DFT results

We ran r2SCAN-L on CrIn2SbO8 (Cmmm, #65) and found that its highest spin moment of any atom is 1.166 Bohr magnetons.

Experimentally, unstrained WO3 (P21/c) has a density of 7.16 g/cm³. Experimentally, unstrained WO3 (Pm-3m) has a = 3.772 Å (powder). We ran HSE06 on WO3 (Pm-3m) (+3.6% biaxial strain in the (111) plane) and found that its unit-cell parameter a is 3.824 Å, its D_calc is 6.912 g/cm3, its average nearest-neighbor distance ⟨dNN⟩ is 1.912 Å, its minimum first-shell distance around W is 1.912 Å, its longest W–X distance (X = first-shell neighbor) is 1.912 Å and its strain along the (111) plane normal is -4.104 %.

We ran MACE-MPA-0 (machine-learned potential) on PtPd2Si2 (P4/mbm, #127) (remark: without LO-TO splitting) and found that its ω_max(Γ) is 387 cm^-1.

We ran Stillinger-Weber (force field) on Cd3Zn3S2Se4 (P3m1, #156) (uniaxial strain ε = +0.8% along [1-100]) (remark: without LO-TO splitting) and found that its ω_max(Γ) is 418 cm^-1.

When RuGe (Pnma, #62) (constrained to the NiGe lattice) is calculated with r2SCAN, the electronic density of states near the Fermi level (within about 0.4 eV) is 0.757 states/eV per atom and the maximum phonon frequency at Γ (simulation cell) is 331.1 cm^-1.

When SnMgSe2 (P63mc, #186) ([1-100] axis strained by +1.6%, remaining dimensions unchanged) is calculated with HSE06, the theoretical band gap Eg is 1.5 eV.

We ran SevenNet-0 (machine-learned potential) on Zr2NiAu (P4mm, #99) and found that its Hill shear modulus is 17.78 GPa, its aggregate Young's modulus Y (VRH) is 51.24 GPa, its elastic modulus C11 is 177.5 GPa, its elastic modulus C12 is 149.8 GPa, its elastic modulus C13 is 122.7 GPa and its elastic modulus C33 is 161.2 GPa.

We ran r2SCAN on Ni2InAuSn2 (P-4m2, #115) and found that its E_form is -0.1 eV atom⁻¹.

When GaB2P2Sb (P3m1, #156) is calculated with AK13, the theoretical minimum direct energy gap is 0.617 eV.

When Hf2TaVC4 (Cmmm, #65) is calculated with PET-OMat-S (machine-learned potential), the compression modulus is 250 GPa.

When MgSc2Pd3 (P4/mmm, #123) (uniaxial strain ε = +2.4% along [110]) is calculated with mBEEF, the strain energy per atom is 4.161 meV per atom and the uniaxial stress σ (positive in tension) is 3.209 GPa.

We ran r2SCAN on Ba2Sr2Ti2Te3Se5 (P1, #1) and found that its electron band mass is 2.08 m_0.

When Nb4Rh4Bi3Sb (P-43m, #215) is calculated with HSE06, the average volume per atom is 20 Å3/atom.

We ran PBEsol on Pt5Ge (C2/m) and found that its average volume per atom is 15 Å3/atom.

We ran SevenNet-0 (machine-learned potential) on TiHf2Ge6 (C222, #21) and found that its E_form is -0.5 eV atom⁻¹.

We ran SOGGA11 on YPtP2 (I-4m2, #119) and found that its electronic density of states near the Fermi level (within about 0.2 eV) is 0.314 states/eV per atom, its mean magnitude of the group velocity on the Fermi surface is 6.628 10⁵ m/s, its Drude plasma energy ħω_p averaged over directions is 4.572 eV, its in-plane Drude plasma frequency is 4.420 eV, its Drude plasma frequency for light polarized along c is 4.863 eV and its orientation-averaged ρλ product is 16.78 10⁻¹⁶ Ω m².

When CaFeMnP2 (I-4m2, #119) is calculated with MACE-MPA-0 (machine-learned potential) (remark: doubtful: it relaxed to a cell whose proportions differ from the given one's by over 8%), the average volume per atom is 15 Å3/atom.

We ran r2SCAN on LaSc2NO2 (P-3m1) and found that its ρ0 × λ (∥ c) is 33.07 10⁻¹⁶ Ω m².

We ran HSE06 on LaYCo (Immm, #71) (under 6 GPa) and found that its average volume per atom is 23 Å3/atom.

We ran LC-ωPBE on Cs2ThI4Br2 (C2/m, #12) and found that its theoretical band gap Eg is 9.0 eV.

We ran r2SCAN+rVV10 on La4NiAl3 (Pmm2) and found that its average volume per atom is 27 Å3/atom.

We ran GAM on KAgC2N2 (C2/m, #12) and found that its maximum phonon frequency at Γ (simulation cell) is 2190 cm^-1.

When AgGeBi (P3m1, #156) is calculated with HSE03+SOC, the average volume per atom is 24 Å3/atom.

We ran r2SCAN+D4 on In3GaPAs3 (Amm2, #38) (remark: doubtful: it includes the strain energy of another functional's geometry) and found that its E_form is -0.4 eV atom⁻¹.